At the r²SCAN+D4 level, VBrOF$_6$ (P$\bar{1}$) shows a calculated E$_g$ of 2.83 eV.

At the r²SCAN+rVV10 level, AgP$_3$ (I$\bar{4}$2d) shows a net magnetic moment μ of 0.00 μ_B/atom.

According to r²SCAN+rVV10, CaPdF$_6$ (R$\bar{3}$m) has a volume of 12.0 Å³ per atom. In the lab, CaPdF6 (R-3) shows a volume of 14.18 Å³/atom (diffraction).

According to r²SCAN+rVV10, MoO$_2$F (P4/mmm) has a ρ$_{calc}$ of 4.27 g/cm3, an E$_{coh}$ of 5.41 eV/atom and an electronic DOS g(E$_F$) of 0.175 per eV per atom.

According to DFT (PBE), tetragonal potassium tetrafluoroaluminate (P4/mbm) has a volume of 13.8 Å³ per atom. Measurements on it find a volume of 13.06 Å³/atom (diffraction).

At the DFT (PBE) level, CsHIF$_7$ (Amm2) shows a net magnetic moment μ of 0.00 μ_B/atom.

According to DFT (r2SCAN), TlBa2SbO6 (I4/m) has a ρ$_{calc}$ of 7.75 g/cm3 and an E$_{coh}$ of 4.69 eV/atom.

At the r²SCAN+rVV10 level, Cs2ReI6 (Fm-3m) shows a largest site-resolved magnetic moment of 2.12 μB, a magnetization of 0.00 T and an energy by which FM order is favored over the best competing order of -16.3 meV per magnetic atom.

According to DFT (r2SCAN), Ca$_2$C$_3$ (C2/m) has a volume of 14.5 Å³ per atom.

At the r²SCAN+rVV10 level, AgAuS (Fddd) shows a net magnetic moment μ of 0.00 μ_B/atom.

According to DFT (r2SCAN), Pt$_3$Au$_2$Ga$_6$Al$_4$ (R$\bar{3}$m) has a volumetric elastic modulus of 119 GPa, an elastic shear modulus of 22 GPa and a Young modulus of 62 GPa.

According to DFT (r2SCAN), Ba$_3$Bi$_2$TeO$_9$ (P$\bar{3}$) has a volume of 16.6 Å³ per atom. Measurements on Ba3Bi2TeO9 (P-3c1) find a volume of 16.41 Å³/atom (diffraction).